First-principles data

crystal	space group	system	method	remark	result	lab value
Hf2TaC2N	P-3m1	-	SevenNet-l3i5 (machine-learned potential)	-	lowest ω_opt(Γ) (< 0 if imaginary) 84.22 cm⁻¹	-
CdCl2-type CdBr2	R-3m	at 1 GPa	PBE+D3(BJ)	doubtful	c-axis lattice thermal conductivity at 300 K 1.075 W/mK	-
AuBaAs	P63/mmc	-	DFT (PBEsol)	-	calculated density 8.543 g/cm³; average nearest-neighbor distance 2.888 Å; length of lattice vector a 4.522 Å; unit-cell parameter c 8.984 Å; average distance from the As site to its 3 nearest neighbors 2.611 Å	a = 4.535, c = 9.027 Å (diffraction)
Au2Ba	P6/mmm	-	DFT (r2SCAN)	-	N(E) within ~0.2 eV of EF 0.285 states/eV per atom; mean magnitude of the group velocity on the Fermi surface 7.402 10⁵ m/s	-
Sn3Ag	P-3m1	at the lattice parameters of AgIn3	DFT (PBEsol)	-	N(E) within ~0.2 eV of EF 0.511 states/eV per atom; intraband plasma frequency ωp (isotropic average) 8.539 eV; in-plane Drude plasma frequency 9.226 eV; c-axis Drude plasma frequency 6.965 eV; ρ × λ (directional average) 8.050 10⁻¹⁶ Ω m²; (ρλ)_ab 7.064 10⁻¹⁶ Ω m²	-
PbSn2La	P4/mmm	-	DFT (PBEsol)	-	mean atomic volume 27.4 Å3/atom	-
fcc vanadium dihydride	-	-	DFT (PBEsol)	-	calculated density 4.871 g/cm³; average nearest-neighbor distance 1.803 Å; length of lattice vector a 4.164 Å; average distance from the V site to its 8 nearest neighbors 1.803 Å	density = 4.51 g/cm³, a = 4.24 Å (γ, fcc dihydride)
B3 zinc oxide	-	-	HSE06@PBE	-	computed band-gap energy 2.46 eV	band gap = 3.27 eV (zinc blende)
YAlN2	P3m1	+3% biaxial strain in the (0001) plane	DFT (PBEsol)	doubtful	reciprocal of the direction-averaged inverse hole effective mass 1.744 m₀	-
K3BrO	Pm-3m	on the lattice of K3AuO	DFT-LDA	-	computed minimum direct energy gap 0.717 eV	-
AlBN2	P3m1	-1.5% uniaxial strain along [1-100]	DFT (r2SCAN)	doubtful	conduction-band effective mass 0.49 m₀	-
In2Cu	I4/mcm	at the lattice parameters of AgIn2	DFT (PBEsol)	-	N(E) within ~0.2 eV of EF 0.404 states/eV per atom; intraband plasma frequency ωp (isotropic average) 8.299 eV; in-plane Drude plasma frequency 8.386 eV; c-axis Drude plasma frequency 8.121 eV; ρ × λ (directional average) 8.714 10⁻¹⁶ Ω m²; (ρλ)_ab 8.598 10⁻¹⁶ Ω m²	-